InBN₂ [P4̄m2]; GGA-PBEsol; volume: 9.9 Å³ per atom
Ca₃MgS₄ [Pm3̄m]; GGA-PBE; m_h* (harmonic average over directions): 0.474 mₑ; E_mix (ref. CaS and MgS, both Fm3̄m): 50.27 meV/atom
TaRhCo₂ [P4/mmm]; PET-OMat-S (machine-learned potential); volume: 13.0 Å³ per atom
phi-AgIn₂, under an applied pressure of 1 GPa; GGA-PBEsol; out-of-plane (c-axis) ρλ product: 9.776 10⁻¹⁶ Ω m²
fcc Au; GGA-PBE; volume: 18.2 Å³ per atom; vs measured: volume 16.88 Å³/atom (293 K, diffraction)
Hg₃PbF₈ [Pm3̄m]; GGA-PBEsol (remark: doubtful); effective mass of electrons: 4.81 mₑ
chalcopyrite LiAlTe₂; PET-OMAD-S (machine-learned potential); volume: 29.4 Å³ per atom
Cu [Fm-3m]; LAK; mean density of states in a window of roughly ±0.4 eV centred on E_F: 0.308 states/eV per atom
sphalerite-type CdSe, under an applied pressure of 2 GPa; GW (G0W0 from PBE); calculated smallest valence-to-conduction band gap at the same k-point: 1.375 eV; vs measured: CdSe (zincblende, F-43m) at ambient pressure: band gap 1.7 eV (300 K)
rock salt MgS, uniaxially strained by -3% along [110]; HSE06@PBE; calculated bandgap energy: 3.75 eV
Janus SnSSe [P3m1]; DFT-LDA; volume: 22.9 Å³ per atom
Y₂C [R3̄m], uniaxially strained by +1.5% along [0001]; GGA-PBEsol; average transverse strain: -0.157 %
NiAs-type PdTe, +1.5% (0001) biaxial strain; GGA-PBEsol; volume: 21.4 Å³ per atom; vs measured: unstrained PdTe (P63/mmc): volume 21.17 Å³/atom (diffraction)
B1 LiCl; HSE06@PBE; calculated bandgap energy: 7.88 eV; vs measured: band gap 9.33 eV
Ni3Y2S2 [R-3m]; GGA-PBEsol; lowest optical-branch frequency at the BZ center (negative for an imaginary mode): -48.40 cm-1
NaTaN₂ [R3̄m]; rev-vdW-DF2 (remark: doubtful); m_h* (harmonic average over directions): 0.374 mₑ
MgO [Fm-3m]; GGA-PBE; volume: 9.7 Å³ per atom; vs measured: volume 9.34 Å³/atom (300 K, diffraction)
B₃Sb₂As [Imm2]; GGA-PBEsol; m_h* (harmonic average over directions): 0.214 mₑ; arithmetic mean of the Voigt and Reuss shear moduli: 96.41 GPa; E_VRH: 226.3 GPa; ω_max(Γ) of the simulation cell: 670.7 cm-1; E_mix (ref. BAs and BSb, both F4̄3m): 34.59 meV/atom; Poisson's ratio ν_H in the Hill approximation: 0.173
SrCl₂ [Pnnm]; GGA-PBEsol (remark: doubtful); length of lattice vector b: 6.647 Å
cubic BAs, under an applied pressure of 2.5 GPa; PET-OMat-S (machine-learned potential); isotropic average of the lattice thermal conductivity tensor at 300 K: 1087 W/(m K); average κ_L at 300 K (isotopically pure): 1230 W/(m K); vs measured: BAs (F-43m) at ambient pressure: thermal conductivity 1500 W/(m K) (295 K, nanosecond TDTR)
KTaO₃ [Pm3̄m], uniaxially strained by -4.5% along [001]; GW (G0W0 from PBE); calculated smallest valence-to-conduction band gap at the same k-point: 3.911 eV; vs measured: unstrained KTaO3 (Pm-3m): smallest direct gap 4.15 eV (295 K, spectroscopic ellipsometry)
zinc blende ZnTe; GGA-PBEsol; effective mass of electrons: 0.09 mₑ; vs measured: electron mass 0.13 m_e
ε-FeSi [P2₁3]; GW (G0W0 from PBE) (remark: doubtful); calculated smallest valence-to-conduction band gap at the same k-point: 0.190 eV; vs measured: smallest direct gap 0.07 eV (cubic FeSi (B20), single crystal, 7 K, spectroscopic ellipsometry)
Nb₂Mo₃ [R3̄m]; BLYP; mean density of states in a window of roughly ±0.2 eV centred on E_F: 0.621 states/eV per atom